| compound | space group | case | functional | result | lab value |
|---|---|---|---|---|---|
| TlCuZrS3 | Cmcm | - | DFT (PBE) | volumetric mass density 5.70 g/cc; E_hull (compound itself excluded from the hull) -22 meV atom⁻¹; cohesive energy of the solid 4.50 eV/atom | - |
| NiSiP₄ | P2/m, monoclinic | - | r2SCAN meta-GGA | average volume per atom 15.0 Å³ per atom | - |
| mercury aluminum telluride HgAl₂Te₄ | I4̄, tetragonal | - | r²SCAN+rVV10 | volumetric mass density 5.65 g/cc; E_hull (compound itself excluded from the hull) -28 meV atom⁻¹; cohesive energy of the solid 3.06 eV/atom | density 5.81 g/cm³ (defect chalcopyrite, structure assignment marked uncertain) |
| thallium cobalt platinum fluoride Tl₂CoPtF₆ | P4/mmm, tetragonal | - | r²SCAN+U | formation energy per atom -1.77 eV/atom | - |
| cesium cobalt chloride Cs₃CoCl₅ | I4/mcm, tetragonal | - | r²SCAN+rVV10 | volumetric mass density 3.55 g/cc; E_hull (compound itself excluded from the hull) -1 meV atom⁻¹; cohesive energy of the solid 3.52 eV/atom | - |
| TcK₆As₃O | P6₃mc, hexagonal | - | r2SCAN meta-GGA | calculated E_gap 0.00 eV | - |
| Cs2Ag2La2BrCl9 | C2 | - | r²SCAN+rVV10 | calculated E_gap 3.71 eV | - |
| titanium chromium germanide TiCrGe | P6̄2m, hexagonal | - | DFT (PBE) | calculated E_gap 0.00 eV | - |
| intermetallic ZrNbAl | P4/nmm, tetragonal | - | r2SCAN meta-GGA | average volume per atom 19.4 Å³ per atom | - |
| cesium tin bismuth arsenide Cs₂SnBiAs | C2/m, monoclinic | - | r2SCAN meta-GGA | formation energy per atom -0.51 eV/atom | - |
| Sr2MnMoO6 | P21/c | - | r²SCAN+U | calculated Eg^dir 1.36 eV | - |
| yttrium titanium vanadium germanide YTi₂VGe | P4/nmm, tetragonal | - | DFT (PBE) | volumetric mass density 5.41 g/cc; E_hull (compound itself excluded from the hull) 49 meV atom⁻¹; cohesive energy of the solid 5.15 eV/atom; total DOS at the Fermi energy 0.84 per eV per atom | - |
| bismuth copper cobalt oxide Bi₄CuCoO₈ | P2/c, monoclinic | - | r2SCAN meta-GGA | formation energy per atom -1.19 eV/atom | - |
| intermetallic Li₃Mg₂Hg | P3m1, trigonal | - | r2SCAN meta-GGA | formation energy per atom -0.20 eV/atom | - |
| La2TiO4 | I4/mmm | - | r2SCAN meta-GGA | total magnetic moment per atom 0.00 μ_B/atom | - |
| Zn2Sc2(CN2)5 | P-1 | - | r²SCAN+D4 | calculated Eg^dir 2.89 eV | - |
| α-MgSO₄ | - | - | r2SCAN meta-GGA | volumetric mass density 3.02 g/cc; E_hull (compound itself excluded from the hull) -79 meV atom⁻¹; cohesive energy of the solid 4.79 eV/atom | density 2.93 g/cm³; MgSO4 (phase not stated): cohesive energy 2708.1 kJ/mol (enthalpy of atomisation at 298 K) |
| lanthanum gold antimonide La₂Au₇Sb₃ | C2/m, monoclinic | no spin | r2SCAN meta-GGA | volumetric mass density 11.77 g/cc; cohesive energy of the solid 3.85 eV/atom; total DOS at the Fermi energy 0.302 per eV per atom | - |
| AlBaGeH | P3m1, trigonal | - | r²SCAN with spin-orbit coupling | valence-band-edge spin splitting calculated with r²SCAN 22 meV; valence-band-edge Rashba constant calculated with r²SCAN 0.02 eV Å; r2SCAN spin splitting at the conduction band minimum 18 meV; valley splitting energy at the top of the valence band with the r2SCAN meta-GGA 0.000 meV | - |
| PbFCl-type LaSF | - | - | r²SCAN+rVV10 | bulk modulus B0 102 GPa | - |
| Nd4Cu3MoO12 | Pmn21 | - | r2SCAN meta-GGA | volumetric mass density 6.15 g/cc; E_hull (compound itself excluded from the hull) 39 meV atom⁻¹ | - |
| Eu₃Li₃SbAs₂ | P6̄2m, hexagonal | - | DFT (PBE) | total magnetic moment per atom 2.33 μ_B/atom | - |
| BaGdMo2O6 | P21 | - | r²SCAN+U | volumetric mass density 7.30 g/cc; E_hull (compound itself excluded from the hull) 44 meV atom⁻¹ | - |
| NiLaSiH | P4/nmm, tetragonal | - | r2SCAN meta-GGA | calculated E_gap 0.00 eV | - |
| ilmenite-type SnMnO₃ | - | - | derived from a Pourbaix diagram (r²SCAN+rVV10, with tabulated energies of ions and oxides) | highest energy above the Pourbaix hull per Mn atom at pH 0 for potentials from 1.23 to 1.8 V 2.90 eV | - |
| calcium titanium iridium oxide Ca₃Ti₂Ir₂O₁₂ | Pm, monoclinic | - | r²SCAN+rVV10 | volumetric mass density 6.01 g/cc; cohesive energy of the solid 5.93 eV/atom | - |
| potassium copper arsenide KCu₄As₂ | R3̄m, rhombohedral | - | r2SCAN meta-GGA | formation energy per atom -0.23 eV/atom | - |
| SrLi₂GeO₄ | Pmn2₁, orthorhombic | - | HSE06 hybrid DFT | calculated Eg^dir 5.92 eV; volumetric mass density 4.06 g/cc; E_hull (compound itself excluded from the hull) 18 meV atom⁻¹ | - |
| AgAuHgP2 | Cmcm | - | r²SCAN+rVV10 | formation energy per atom -0.09 eV/atom | - |
| EuGdN2 | P4/mmm | - | r2SCAN meta-GGA | formation energy per atom -1.43 eV/atom | - |
| Na3Co4O8 | R-3m | - | r2SCAN meta-GGA | average volume per atom 9.8 Å³ per atom | - |
| Ti2O2F | C2/c | - | r2SCAN meta-GGA | average volume per atom 11.1 Å³ per atom | - |